Calculated properties

* Sr2NbRuO6 in I4/m: PBEsol D(E) averaged from about 0.2 eV below to about 0.2 eV above EF 0.347 states/eV per atom, near-EF spin polarization -64.91 %, largest atomic spin magnetic moment 0.749 Bohr magnetons
* α-cristobalite-like CO2, ε_biax = -3.6% in the (001) plane, all other strains zero: GW (G0W0@PBE) theoretical Eg^dir 9.902 eV
* wurtzite CSn, (0001) in-plane biaxial strain of +1.5%: PBE strain along the (0001) plane normal -0.461 %
* AsFSn in P3m1: r2SCAN+rVV10 (remark: doubtful: the gap is so narrow that the bands may be crossed or inverted) theoretical Eg^dir 0.766 eV
* AlB3N4 in Pm: PBEsol (remark: doubtful) mh* (harmonic average over directions) 0.946 m_0
* LiPb2ReO6 in Fm-3m: MACE-MPA-0 (machine-learned potential) V/N 12.9 Å^3/atom
* GeNi6Ru2Si3 in Pm: vdW-DF-C09 D(E) averaged from about 0.4 eV below to about 0.4 eV above EF 0.630 states/eV per atom
* CdTe, uniaxial strain ∥ [001]: +1.6%, transverse dimensions constant: MACE-MPA-0 (machine-learned potential) (remark: without LO-TO splitting) ω_max(Γ) 122 cm-1; vs experiment: unstrained CdTe (F-43m): highest zone-centre phonon 141 cm⁻¹ (Raman scattering)
* GeSi in P3m1, (0001) in-plane biaxial strain of +1%: Tersoff (force field) strain energy 2.619 meV/atom, average in-plane stress (tensile positive) 1.943 GPa
* Co3Ge4Pd in Pm: PBEsol V/N 13.5 Å^3/atom
* MoSSe, sheet, +1.5% uniaxial strain in its plane, at right angles to a shortest lattice vector, other dimensions held: PBEsol (remark: doubtful) mh* (harmonic average over directions) 5.410 m_0
* wurtzite SeZn in P6_3mc, (0001) in-plane biaxial strain of -1.5%: Stillinger-Weber (force field) strain energy 3.638 meV/atom, average in-plane stress (tensile positive) -1.712 GPa